1. Mn2MoN3 [P63/mmc]: HSE calculated energy gap 0.0 eV
2. rhombohedral lead hafnate [R-3, #148]: HSE calculated energy gap 4.1 eV [observed: PbHfO3 (perovskite, Pbam): band gap 3.4 eV (optical measurement)]
3. trigonal tin dioxide [P321, #150]: HSE calculated energy gap 2.9 eV [observed: SnO2 (tetragonal, P42/mnm): band gap 3.6 eV]
4. monoclinic AlNa3O3 [C2/m, #12]: GW (G₀W₀@r²SCAN) calculated energy gap 6.1 eV
5. tetragonal BeHgTe2 [P-4m2, #115]: HSE calculated energy gap 1.2 eV
6. orthorhombic HgOS [Ama2, #40]: r²SCAN+rVV10 calculated energy gap 2.3 eV
7. tetragonal AsCa2Ge2Mg2O12Y [I4_1/acd, #142]: r²SCAN calculated energy gap 3.8 eV
8. orthorhombic Ba4Sb2Te [Pbam, #55]: HSE calculated energy gap 0.7 eV